First-principles data

Crystal & Space group & System & Theory & Remark & Result & observed \\
\hline
Nb3S4 & P63/m & Cu substituting for Nb, 1 in 12 & GGA-PBEsol & - & substitution energy 2.51 eV & - \\
Au$_{2}$Y$_{2}$Zn$_{3}$ & C2/m & - & HSE06 & - & density of states within about 0.4 eV of the Fermi level 0.443 states/eV per atom & - \\
Ge$_{2}$N$_{2}$O & Cm & sodium-for-germanium substitution (Na$_\text{Ge}$), sublattice concentration 1/12 & GGA-PBEsol & doubtful: it relaxed to a cell whose proportions differ from the given one's by over 8% & net spin moment of the cell 3 μB; largest spin moment on one atom 0.634 μB & - \\
C$_{5}$Mo$_{2}$Si$_{2}$Ti & P3m1 & neutral carbon vacancy (V$_\text{C}$) (site 1 of 5), 40-site supercell & r²SCAN & - & mean outward shift of the defect site's first shell of neighbours -0.123 Å; largest shift of a host atom 0.163 Å & - \\
MgO & P6$_{3}$mc & (11$\bar{2}$0)-oriented surface, 6.5 Å thick layer & TM & - & ionization energy 5.62 eV & MgO (Fm-3m): ionisation energy 6.7 eV (MIES) \\
LuZn$_{2}$ & Imma & - & HSE06 & doubtful: it includes the strain energy of another functional's geometry & energy of formation -0.37 eV/atom & - \\
Hf2NbC3 & P-3m1 & Ti substituting for Nb, 1 in 4 & GGA-PBEsol & - & density of states within about 0.4 eV of the Fermi level 0.240 states/eV per atom & - \\
ZnMnAsO & P4mm & neutral As interstitial, 32-atom cell & r2SCAN+rVV10 & doubtful & density of states within about 0.4 eV of the Fermi level 0.267 states/eV per atom & - \\
Fe5Pt3Pd2 & P4/mmm & (110) surface, 7.6 Å film & GGA-PBEsol & - & mean distance to the nearest neighbour 2.586 Å; distance between the film's outermost nuclei 5.730 Å; shortest distance between two atoms 2.554 Å & - \\
Cs$_{2}$MnP$_{2}$Se$_{6}$ & P2$_{1}$/c & arsenic-for-selenium substitution (As$_\text{Se}$) (site 2 of 3), 8.33% As-doped & HSE06 & - & theoretical widest gap near the Fermi level 1.111 eV; theoretical gap between filled and empty levels 1.111 eV; net spin moment of the cell 9 μB; largest spin moment on one atom 4.641 μB & undoped Cs2MnP2Se6 (P21/c): band gap 2.19 eV (powder, 295 K, diffuse reflectance) \\
Ag$_{3}$PS$_{4}$ & Pmn2$_{1}$ & chromium-for-phosphorus substitution (Cr$_\text{P}$), sublattice concentration 1/4 & LDA & - & net spin moment of the cell 1 μB; largest spin moment on one atom 1.266 μB & - \\
Ca$_{2}$Cu$_{9}$Sr & C2/m & (100)-oriented surface, 4.2 Å thick layer & r²SCAN & - & work function 3.18 eV & - \\
KH4MnO2Cl3 & P-1, No. 2 & neutral interstitial helium atom, 44-atom host supercell & GGA-PBEsol & - & net spin moment of the cell 20 μB; largest spin moment on one atom 4.271 μB & - \\
Mo$_{2}$N & Pmmn & (100)-oriented surface, 7.2 Å thick layer & GGA-PBEsol & - & surface energy 2.96 J/m2 & - \\
HfPdSi & Pnma & - & r²SCAN & - & lattice constant a 6.578 Å; lattice constant b 3.864 Å; lattice constant c 7.565 Å & a = 6.57, b = 3.874, c = 7.565 Å (diffraction, on the paper's own axes) \\
Y2Sc4Ge3O2 & I4/mmm & neutral Ge vacancy (8-fold site), 33-atom cell, from the pure elements & HSE06 & doubtful: it includes the strain energy of another functional's geometry & defect formation energy 4.09 eV & - \\
Hg$_{3}$MgTe$_{5}$Zn & R3m & (11$\bar{2}$0)-oriented surface, 9.1 Å thick layer & GGA-PBEsol & - & surface energy 0.21 J/m2 & - \\
TaNbMoMn & P4mm & Fe substituting for Mn, 1 in 8 & SevenNet-l3i5 (machine-learned potential) & - & substitution energy -0.23 eV & - \\
WP2 & C2/m & Ir substituting for W, 1 in 12 & r²SCAN & - & density of states within about 0.4 eV of the Fermi level 0.271 states/eV per atom & - \\
MoS$_{2}$Te$_{2}$W & R3m & bromine-for-sulfur substitution (Br$_\text{S}$) (next to 3 Mo), sublattice concentration 1/8 & r2SCAN+rVV10 & - & lattice constant a 3.364 Å; lattice constant c 40.51 Å; mean distance from the doped site to its 3 nearest neighbours 2.628 Å; change in volume per atom 1.438 % & - \\
Cu$_{4}$Y & I4/mmm & (001)-oriented surface, 6.7 Å thick layer & HSE06 & - & theoretical band gap 0.00 eV & - \\
Ca2AlGeAs & P-1 & P substituting for As, 1 in 6 & GGA-PBEsol & - & substitution energy -0.04 eV & - \\
LiAgCl2 & P-4m2 & neutral Ag interstitial, 32-atom cell, from the pure elements & GGA-PBEsol & - & defect formation energy 1.99 eV & - \\
AgO$_{6}$V$_{2}$ & P$\bar{1}$ & neutral oxygen vacancy (Vac$_\text{O}$) (site 3 of 3), 36-site supercell & r²SCAN & - & net spin moment of the cell 2.002 μB; largest spin moment on one atom 0.377 μB & - \\
Ta2WMoCo8 & P3m1 & Nb substituting for Ta (next to 12 Co, 3 Ta and 1 W), 1 in 6 & r²SCAN & - & density of states within about 0.4 eV of the Fermi level 1.118 states/eV per atom; spin polarisation near the Fermi level -26.77 %; net spin moment of the cell 42.78 μB; largest spin moment on one atom 1.822 μB & - \\
In$_{5}$Sc$_{3}$ & Cmmm & aluminum-for-indium substitution (Al$_\text{In}$) (site 3 of 3), sublattice concentration 1/20 & HSE06 & - & density of states within about 0.4 eV of the Fermi level 0.456 states/eV per atom & - \\
Po6Bi4As2Se3 & C2/m & - & SCAN+rVV10 & doubtful: it includes the strain energy of another functional's geometry & energy of formation -0.05 eV/atom & - \\
CsUO3Cl & P21/m & - & HSE06 & - & theoretical band gap 3.79 eV & - \\
IrTi$_{3}$ & Immm & - & HSE03 & - & density of states within about 0.2 eV of the Fermi level 0.850 states/eV per atom; mean Fermi velocity 3.272 10⁵ m/s & - \\
CoCu$_{8}$ & Immm & - & PBEsol+DMFT & - & theoretical band gap 0.00 eV & - \\
BaPd$_{2}$SbSn & P2$_{1}$/m & - & WC & doubtful: it includes the strain energy of another functional's geometry & energy of formation -0.81 eV/atom & - \\
AgSeY$_{2}$ & Cmcm & - & optPBE-vdW & doubtful: it includes the strain energy of another functional's geometry & energy of formation -1.09 eV/atom & - \\